Calculated properties

compound & symmetry & system & experiment & theory & remark & result \\
\hline
Mg₄TaPN₆ & No. 8 & - & - & DFT-r2SCAN & - & lowest optical phonon at the zone centre (negative if imaginary) 169.7 cm⁻¹; mean electronic relative permittivity 4.529; long-wavelength refractive index (mean over directions) 2.128 \\
Ag$_{2}$Sn$_{3}$ intermetallic & #164 & - & - & DFT-HSE06 & without LO-TO splitting & highest zone-center phonon frequency 118 cm-1 \\
CoAg$_{7}$ intermetallic & #139 & - & - & DFT-r2SCAN & not the ground state & lowest optical phonon at the zone centre (negative if imaginary) 80.27 cm⁻¹ \\
CaY$_{2}$Al$_{9}$ intermetallic & #166 & - & - & DFT-PBEsol & - & density of states within about 0.4 eV of the Fermi level 0.474 states/eV per atom; shear modulus (Hill average) 35.13 GPa; Young's modulus (Hill average) 91.05 GPa; elastic constant C11 132.3 GPa; elastic constant C12 39.59 GPa; elastic constant C13 45.42 GPa \\
ordered InAs$_{0.25}$P$_{0.75}$ & #221 & under uniaxial strain of -1% in the [110] direction & - & GFN1-xTB (tight binding) & - & volume 19.8 Å³/atom \\
CaPd$_{2}$Zn$_{2}$ intermetallic & #139 & - & - & DFT-PBEsol & - & lowest optical phonon at the zone centre (negative if imaginary) 74.87 cm⁻¹; resistivity from phonons at 300 K (in the basal plane) 8.706 μΩ cm; resistivity from phonons at 300 K (along c) 14.22 μΩ cm; electron-phonon coupling constant λ 0.254; electrons' mean free path at 300 K 14.66 nm \\
rubidium sodium rhodium bromide Rb$_{2}$NaRhBr$_{6}$ & #164 & - & - & DFT-PBEsol & - & mean electron effective mass 0.99 m_e \\
Sc2Nb2O7 & C2/m & - & - & DFT-HSE06 & - & shear modulus (Hill average) 56.60 GPa; Young's modulus (Hill average) 150.8 GPa; highest zone-centre vibration of the computed cell 802.6 cm⁻¹; Poisson's ratio (Hill average) 0.332; longitudinal speed of sound in a polycrystal 7.236 km/s; transverse speed of sound in a polycrystal 3.631 km/s \\
Al2B2AsBi3 & C2 & - & - & SevenNet-0 (machine-learned potential) & - & volume 24.0 Å³/atom \\
zincblende HgTe & - & biaxially strained by -1.5% in the (001) plane & unstrained HgTe (F-43m): volume 34.01 Å³/atom (diffraction) & DFT-r2SCAN & - & volume 35.2 Å³/atom \\
wurtzite BeO & #186 & under uniaxial strain of -1% in the [11$\bar{2}$0] direction & - & Tersoff (force field) & - & energy relative to the unstrained cell 1.021 meV/atom; uniaxial stress, positive in tension -4.454 GPa \\
PdZn$_{5}$ intermetallic & #10 & - & - & DFT-HSE06 & - & computed band gap 0.00 eV \\
ordered Rb$_{2}$Se$_{0.5}$Te$_{0.5}$ & #166 & - & - & GW (G0W0@r2SCAN) & - & computed band gap 3.36 eV \\
nickel palladium zinc arsenide NiPd$_{3}$Zn$_{4}$As$_{4}$ & #215 & - & - & DFT-PBEsol & - & bulk modulus 121 GPa \\
ordered Ta$_{1.5}$Nb$_{0.5}$W & #123 & - & - & rev-vdW-DF2 & - & computed band gap 0.00 eV \\
sodium thallium niobium oxide Na$_{2}$TlNbO$_{4}$ & #121 & -3% (001) biaxial strain, out-of-plane dimension fixed & - & DFT-PBEsol & - & energy relative to the unstrained cell 12.76 meV/atom; mean in-plane stress, positive in tension -4.549 GPa \\
ordered Cd$_{0.25}$Hg$_{0.25}$Zn$_{0.5}$Se & #156 & - & - & PET-OMAD-S+D3(BJ) (machine-learned potential) & - & volume 24.5 Å³/atom \\
indium aluminum nitride In$_{2}$AlN$_{3}$ & #164 & biaxially strained by -2.4% in the (0001) plane & - & SCAN & - & energy relative to the unstrained cell 23.13 meV/atom; mean in-plane stress, positive in tension -13.35 GPa \\
BAl$_{2}$N$_{3}$ & #36 & - & - & DSH & - & computed smallest direct gap 7.009 eV \\
CaLaNO & R3m & - & - & PET-OMat-S (machine-learned potential) & - & bulk modulus 99 GPa \\
In2Al2GaN4As & Imm2 & - & - & SevenNet-l3i5 (machine-learned potential) & - & elastic Debye temperature 404.7 K \\
Ba$_{3}$La intermetallic & #187 & - & - & DFT (LDA) & - & density of states within about 0.2 eV of the Fermi level 1.463 states/eV per atom; mean Fermi velocity 2.240 10⁵ m/s \\
CaMg3Ta2N6 & P1 & on the lattice of CaMg3As2N6 & - & DFT-PBEsol & - & static dielectric constant 9.5 \\
GaB$_{2}$N$_{2}$P & #119 & - & - & DFT-r2SCAN & - & computed band gap 1.20 eV \\